Computed values

formula & symmetry & functional & result & experimental value \\
\hline
trigonal GaVC2 & P3m1 & r2SCAN meta-GGA & density of states within about 0.2 eV of the Fermi level 0.252 states/eV per atom & - \\
cubic Li2S & Pn-3m & r2SCAN meta-GGA & volume 23.6 Å³/atom & Li2S (Fm-3m): volume = 15.62 Å³/atom (diffraction) \\
trigonal Cs2Bi2Ni2O7 & P-3m1 & r2SCAN meta-GGA & net moment 0.00 μB/atom & - \\
stannite Cu2CdSnSe4 & I-42m & PBEsol+D3(BJ) & volume 23.3 Å³/atom & volume = 24.26 Å³/atom (diffraction) \\